Computed values

Cd2OS (#122)
functional: DD-RSH-CAM with spin-orbit coupling
computed band gap: 1.79 eV

BeLiN (#14)
functional: evGW0
computed band gap: 4.89 eV

Ag3CuGa20S32 (#121)
functional: HSE06 hybrid DFT
computed band gap: 2.26 eV

rock-salt InAs (Fm-3m)
functional: r2SCAN meta-GGA
computed band gap: 0.00 eV
measured: InAs (F-43m): band gap 0.35 eV (bulk)

Br4CaCs2 (#139)
functional: r2SCAN meta-GGA
computed band gap: 5.03 eV

orthorhombic copper cadmium germanium selenide
functional: HSE06 hybrid DFT
computed band gap: 0.94 eV
measured: band gap 1.2 eV (wurtz-stannite, 300 K, direct)

Br32Ga8Ge3Zr (#12)
functional: HSE06+D3
computed band gap: 1.04 eV

AlHf7N16Sr8 (#12)
functional: r2SCANh
computed band gap: 0.00 eV

MgGeTeO6 (P-31c)
functional: HSE06 hybrid DFT
computed band gap: 4.73 eV

NZP-type calcium zirconium phosphate
functional: HSE06 hybrid DFT
computed band gap: 6.34 eV

monoclinic lithium metazirconate
functional: an optimally tuned hybrid with spin-orbit coupling
computed band gap: 6.41 eV
measured: smallest direct gap 5.5 eV (powder, UV-vis diffuse reflectance)

β-lead monoxide
functional: HSE06 hybrid DFT
computed band gap: 2.96 eV
measured: band gap 2.7 eV (β-PbO massicot, orthorhombic)

ordered Bi2Te1.5S1.5 (#160)
functional: HSE06 hybrid DFT
computed band gap: 0.62 eV
measured: Bi2Te1.5S1.5 (alloy, R-3m): band gap 0.2 eV (ARPES at 10-80 K)

Al7BiIn24N32 (#1)
functional: HSEsol
computed band gap: 1.04 eV

Al12O24Se2Sr7W (#8)
functional: HSEsol
computed band gap: 1.78 eV

Ra2Mg(PO4)2 (P21/c)
functional: HSE06 hybrid DFT
computed band gap: 6.02 eV

ZnAlAsSe (R3m), start: r²SCAN
functional: GW (G0W0 from r2SCAN)
computed band gap: 2.85 eV

ordered Zr0.75Ti0.25C (#65)
functional: r2SCAN meta-GGA
computed band gap: 0.00 eV

Ag4Se8Sn3 (#213)
functional: HSE06 hybrid DFT
computed band gap: 0.14 eV

ZrMoN2 (Pnma)
functional: HSE06 hybrid DFT
computed band gap: 0.00 eV

OSr3Te2 (#15)
functional: DD-RSH-CAM with spin-orbit coupling
computed band gap: 3.69 eV

Li2S3Si (#36)
functional: r2SCAN+rVV10
computed band gap: 3.43 eV

Te3Tl2Zr (#12)
functional: HSE06 hybrid DFT
computed band gap: 0.51 eV

L12 Rh3Ti
functional: r2SCAN meta-GGA
computed band gap: 0.00 eV
measured: band gap 0 eV (a metal, no gap)

BaAg2GeTe4 (I222)
functional: HSE06 hybrid DFT
computed band gap: 0.00 eV

CrHf15O32 (P1)
functional: HSE06 hybrid DFT
computed band gap: 2.92 eV

ErIrP (#62)
functional: DFT (PBEsol)
remark: 4f levels left out
computed band gap: 0.00 eV

As3Cu12S16V (#161)
functional: an optimally tuned hybrid with spin-orbit coupling
computed band gap: 1.58 eV

F48GaIr7Mg8 (#148)
functional: HSE06 hybrid DFT
computed band gap: 0.00 eV

Ca7GeO32Zn24 (#1), without spin polarization
functional: B3LYP
computed band gap: 2.00 eV

KTP-type silver titanyl phosphate
functional: HSE06 hybrid DFT
computed band gap: 4.29 eV

ordered In0.25Ga0.75Se (#186)
functional: HSE06 hybrid DFT
computed band gap: 1.55 eV